When B20 CoSi (P213) is calculated with r2SCAN, the volume is 11 Å³ per atom.
When monoclinic Y4Ga2O9 (P21/c) is calculated with HSE06, the computed band gap is 5.4 eV.
We ran G0W0 with spin-orbit coupling on monoclinic Na2ScInS4 (P2/m) and found that its computed band gap is 3.0 eV.
When triclinic CuAlMo2O8 (P-1) is calculated with r2SCAN, the computed band gap is 2.4 eV.
When orthorhombic ZnBeGeSiN4 (Pmc21) is calculated with HSEsol, the computed least direct gap is 4.41 eV and the density is 5.02 g/cm³.
We ran r²SCAN+rVV10 on tetragonal Nb4Se9I4 (P4/nmm) and found that its net magnetic moment is 0.0 μB per atom.
We ran r2SCAN on tetragonal PaCo2Si2 (I4/mmm) and found that its spin polarisation of the current, negative for the minority spin is 79 %, its lowest plasma frequency of any direction is 2.89 eV, its highest plasma frequency of any direction is 3.76 eV, its resistivity times mean free path is 18.1 10⁻¹⁶ Ω m², its resistivity times mean free path, along the best axis is 13.2 10⁻¹⁶ Ω m² and its resistivity times mean free path, along the worst axis is 22.2 10⁻¹⁶ Ω m².
We ran r2SCAN on tetragonal KNaSbOF5 (P4212) and found that its computed band gap is 4.0 eV.
We ran r2SCAN on hexagonal Zr2AuC (P63/mmc) and found that its shear modulus is 54 GPa and its Young's modulus is 145 GPa.
We ran r2SCAN on a (10-1) slab of η2-CuAl and found that its surface energy is 1.4 J/m².
We ran RPBE on a (100) slab of tetragonal EuNi2As2 (P4/nmm) (remark: on (100), nearest to Ni) and found that its barrier to splitting gaseous CO2 in RPBE is 0.14 eV, its barrier to splitting adsorbed CO2 in RPBE is 0.78 eV, its transition-state energy for splitting CO2 in RPBE is 0.14 eV and its energy of CO2's fragments side by side in RPBE is -0.23 eV.
We ran r²SCAN+rVV10 on monoclinic UO2(SO4) (C2/m) and found that its formation energy is -2.3 eV per atom. Measurements on UO2(SO4) (β, P21/c) find a formation enthalpy of -1845.1 kJ/mol (298.15 K, solution calorimetry).
We ran r²SCAN, harmonic on orthorhombic CsCuHfSe3 (Cmcm) and found that its lowest optical phonon at Γ (negative if imaginary) by r2SCAN is 26 cm⁻¹, its highest phonon at Γ without the LO shift by r2SCAN is 214 cm⁻¹, its lowest phonon among the waves that double the cell (negative if imaginary) by r2SCAN is 16 cm⁻¹, its most imaginary phonon (negative, or 0 if there is none) by r2SCAN is 0 cm⁻¹, its top of the phonon spectrum by r2SCAN is 221 cm⁻¹ and its mean phonon frequency by r2SCAN is 121 cm⁻¹.
When tetragonal Ni2CuZn (P4/mmm) is calculated with r2SCAN, the volume is 11 Å³ per atom.
When Li2GdSiN3 (C2/m) is calculated with HSE06, the computed least direct gap is 3.54 eV and the computed band gap with spin-orbit coupling is 3.29 eV.
We ran r²SCAN+rVV10 on monoclinic In3BiTe (P21/m) and found that its formation energy is -0.1 eV per atom.
When BaCa2Ru2O7 (P42/mnm) is calculated with r²SCAN+rVV10, the formation energy is -2.3 eV per atom.
When orthorhombic Na2Si2O5 (Pccn) is calculated with r2SCAN, the volume is 14 Å³ per atom. When Na2Si2O5 (P21/c) is measured, the volume is 12.80 Å³/atom (diffraction).
When a (10-17) slab of rhombohedral MnCo3NiAl5 (R3m) is calculated with r2SCAN, the surface energy is 2.1 J/m².
When PbGe6O14 (C2/m) is calculated with r²SCAN+rVV10, the volume is 10 Å³ per atom.
When the (30-2) surface of Co2PtGe4As2 (P21/c) is calculated with r2SCAN, the surface energy is 1.1 J/m².
We ran r²SCAN+rVV10 on a (101) slab of marcasite-type NiSe2 (remark: about 0.3 eV more on a face of like energy) and found that its semilocal electron affinity is 4.68 eV and its semilocal ionisation energy is 4.83 eV.
We ran r²SCAN+rVV10 on Mg7Hg6ReTe14 (R3) and found that its density is 5.87 g/cm³, its energy above competing phases is 141 meV/atom and its cohesive energy is 2.60 eV/atom.
We ran r2SCAN on orthorhombic K2ThTi2O7 (Cmc21) and found that its volume is 14 Å³ per atom.
We ran HSE06 on CsRbSn2P2 (P21/m) and found that its computed band gap is 0.7 eV.
We ran r2SCAN on monoclinic Co2GeAs3 (P21) (remark: the magnetic order is undecided) and found that its largest atomic moment is 0.62 μB, its magnetisation is 0.00 T, its size of the spin polarisation at Fermi level is 0.00 % and its lead of parallel spins over the best other order is -1 meV per magnetic atom.
When a (101) slab of tetragonal ScPd6Sn (P4/mmm) is calculated with r2SCAN, the work function is 4.2 eV.
When NdCuSi (P63/mmc) is calculated with r2SCAN, the density is 6.43 g/cm³, the energy above competing phases is -43 meV/atom and the states at Fermi level is 0.43 per eV per atom.
When Zn4WN4Te (I-4) is calculated with a fit to the RPA's screening (on r²SCAN's bands), the inverse range of the screening is 1.36 Å⁻¹.
We ran r²SCAN0 on PtSi15O32 (C2) and found that its net magnetic moment is 0.0 μB per atom.
We ran r2SCAN on cubic LiCu6O8 (Fm-3m) and found that its density is 4.80 g/cm³, its energy above competing phases is 60 meV/atom, its cohesive energy is 3.98 eV/atom and its states at Fermi level is 0.23 per eV per atom.
We ran r²SCAN+rVV10 on RbY2InSe4 (P2/m) and found that its computed least direct gap is 1.63 eV.